Computed values

When Mn3Ta2O8 in I41/a is calculated with HSE06, the a is 11.273 angstrom and the c-axis lattice parameter is 9.817 angstrom. As measured, it has a = 11.273 Å (tetragonal anion-deficient fluorite-related, 300 K, powder neutron diffraction). We ran r2SCAN on Sn2Ta2O7 in Fd-3m and found that its a is 10.635 angstrom. Experimentally, it has a = 10.475 Å (pyrochlore, powder). We ran HSE06 on rock-salt columbium carbide in Fm-3m and found that its formation energy from the elements is -0.66 eV per atom. In experiments on NbC (Fm-3m), the formation enthalpy is -140.7 kJ/mol, or -0.7291 eV/atom (298 K). When chalcopyrite zinc germanium diarsenide is calculated with B3LYP, the computed minimum direct band gap is 0.77 eV. When it is measured, the band gap is 1.15 eV (chalcopyrite, at Γ). We ran HSEsol on schreibersite (triiron phosphide) and found that its net spin moment is 2.01 μB/atom. When it is measured, the saturation moment per atom is 1.35 μB. When hexagonal Mn5Si3 in P63/mcm is calculated with PBE, the formation energy from the elements is -0.33 eV per atom. Experimentally, it has a formation enthalpy of -230.1 kJ/mol. We ran optB86b-vdW on Zr3Al in Pm-3m and found that its isotropic shear modulus is 57.3 GPa, its polycrystalline Young's modulus E is 145 GPa, its orientation-averaged Poisson's ratio is 0.268, its C11 is 153 GPa, its C12 is 79.8 GPa and its C13 is 79.8 GPa. In the lab, Zr3Al (Pm-3m) shows a Young's modulus of 135 GPa (L1_2). When hedenbergite (CaFeSi2O6) is calculated with LDA, the V/N is 10.6 Å³/atom. Measurements on it find a volume of 11.25 Å³/atom (diffraction). We ran r2SCANh on CsCl-type caesium auride and found that its V/N is 39.5 Å³/atom. As measured, it has a volume of 38.71 Å³/atom (diffraction). When grossular (Ca3Al2Si3O12) is calculated with HSE06+D3, the bulk modulus B0 is 177 GPa. As measured, Ca3Al2Si3O12 (Ia-3d) has a bulk modulus of 168.4 GPa (grossular, garnet, single crystal, 298 K, adiabatic, 99 mol% grossular). When schafarzikite (FeSb2O4) is calculated with r2SCAN+U, corrected for spin-orbit coupling, the formation energy from the elements is -1.50 eV per atom. When zinc-blende gallium(III) antimonide in F-43m is calculated with RPBE (remark: without LO-TO splitting), the top zone-centre optical mode is 203 cm-1. Experimentally, it has a highest zone-centre phonon of 225.6 cm⁻¹ (zinc blende, Raman scattering). We ran revPBE on magnesiochromite (magnesium chromite) and found that its spin contribution to the Cr magnetic moment is 2.38 Bohr magnetons. When it is measured, the ordered moment is 2.2 μB (spinel, for Cr). We ran AM05 on perovskite sodium trifluoromanganate and found that its bulk modulus B0 is 60 GPa. We ran RPBE on orthorhombic copper metagermanate (remark: it relaxed far from the starting structure) and found that its static k value is 6.0. We ran r2SCAN on A15 Zr3Au and found that its V/N is 20.9 Å³/atom. As measured, it has a volume of 20.64 Å³/atom (diffraction).